DFT results

Crystal, Symmetry, experiment, Theory, Volume [Å³/atom]
Al4Sn3Ta3S20, "P1, triclinic", -, r2SCAN meta-GGA, 22.9
eringaite (calcium scandium silicate), -, volume = 11.49 Å³/atom (diffraction), HSE06 hybrid DFT, 11.5
AgCu4Pt3O8, "P2/m, monoclinic", -, r2SCAN meta-GGA, 12.0
AsS3, "P321, trigonal", -, r2SCAN+rVV10, 28.8
Sc4C3, "Cmmm, orthorhombic", -, r2SCAN+rVV10, 14.9
Si4O5(PO4)2, "P1, triclinic", -, r2SCAN meta-GGA, 14.4
MgIn3As3Te, "R3m, rhombohedral", -, r2SCAN+rVV10, 29.4
BaHfN2, "P4/nmm, tetragonal", -, r2SCAN meta-GGA, 17.9